MoNbReS₆ (Cm, No. 8) was studied in r2SCAN+D3(BJ), where its lattice parameter a equals 12.47 angstrom, its length of lattice vector b equals 3.191 angstrom, its cell parameter along the c axis equals 9.592 angstrom, its ρ equals 5.781 g/cm3, its average nearest-neighbour interatomic distance equals 2.398 angstrom and its β (conventional cell) equals 121.3 deg.
Within PBE+D3(BJ), As substituting for S (next to 3 Ta) in TaWS4 (P-6m2) (1 in 16) is found to have a lattice parameter a of 3.219 angstrom, a cell parameter along the c axis of 12.14 angstrom, an average distance from the impurity site to the 3 nearest atoms of 2.638 angstrom and a change in average atomic volume of 0.403 %.
A (100) surface slab of O₂Si (≈10-Å-thick layer) was studied in DFT (PBEsol), where its lattice parameter a equals 2.693 angstrom, its length of lattice vector b equals 4.210 angstrom, its average nearest-neighbour interatomic distance equals 1.745 angstrom and its thickness d from the bottommost to the topmost atom equals 10.17 angstrom.
CsCl-type AlRu was studied in DFT (PBEsol), where its lattice parameter a equals 2.976 angstrom. As measured, it has a = 2.992 Å (diffraction).
Si replacing As (Si_As) (site 3 of 3) in As₂Ga₃P (Pmm2, No. 25) (1 out of 8) was studied in DFT (PBEsol), where its lattice parameter a equals 3.939 angstrom, its length of lattice vector b equals 11.87 angstrom, its cell parameter along the c axis equals 5.549 angstrom, its average distance from the impurity site to the 4 nearest atoms equals 2.377 angstrom and its change in average atomic volume equals -0.624 %.
Within DFT (PBEsol), C1b MnPtSb is found to have a lattice parameter a of 6.141 angstrom, a ρ of 10.66 g/cm3, an average nearest-neighbour interatomic distance of 2.659 angstrom and a minimum interatomic distance of 2.659 angstrom. In the lab, it shows a = 6.201 Å (C1b, slowly cooled from 850 C, ordered) and a density of 10.38 g/cm³ (C1b, slowly cooled from 850 C, ordered).
Nb replacing Ta (Nb_Ta) (site 1 of 2) in C₅Mo₂Ta₃ (C2/m, No. 12) (1 out of 9) was studied in DFT (PBEsol) (remark: doubtful: the cells may differ in a second way, such as a distortion that only some of them made, so their differences needn't come from the stated change), where its lattice parameter a equals 10.35 angstrom, its length of lattice vector b equals 3.115 angstrom, its cell parameter along the c axis equals 7.665 angstrom, its average distance from the impurity site to the 6 nearest atoms equals 2.226 angstrom and its change in average atomic volume equals 0.010 %.
O₆Pb₂TiZr (I4mm, No. 107) was studied in DFT (PBE), where its lattice parameter a equals 5.701 angstrom and its cell parameter along the c axis equals 8.660 angstrom.